Calculated properties

Within PBE+D3(BJ), Hf<sub>2</sub>Se<sub>5</sub>TeZr in Cm, monoclinic is found to have a volume of 25 Å³ per atom.
Measurements on GeO2 (P3221) find a volume of 13.53 Å³/atom (diffraction). α-quartz GeO2 in P3221 was studied in rigid-ion Morse (force field), where its volume equals 17 Å³ per atom.
Within PBE, Ge<sub>6</sub>Si in C2/m, monoclinic is found to have a volume of 23 Å³ per atom.
Al<sub>2</sub>AsGa<sub>2</sub>Sb<sub>3</sub> in P3m1, trigonal was studied in PET-MAD-S 1.6 (machine-learned potential), where its volume equals 28 Å³ per atom.
TaTi2NbO8 in Pmmm was studied in MACE-MPA-0 (machine-learned potential), where its volume equals 11 Å³ per atom.
CSi<sub>3</sub> in P3m1, trigonal was studied in CHGNet 0.3.0 (machine-learned potential), where its volume equals 14 Å³ per atom.
In the lab, Al (Fm-3m) shows a volume of 16.41 Å³/atom (diffraction). Al (aluminum) was studied in EAM (force field), where its volume equals 17 Å³ per atom.
B<sub>4</sub>LaRu<sub>6</sub>Th in P6/mmm, hexagonal was studied in r2SCAN, where its volume equals 14 Å³ per atom.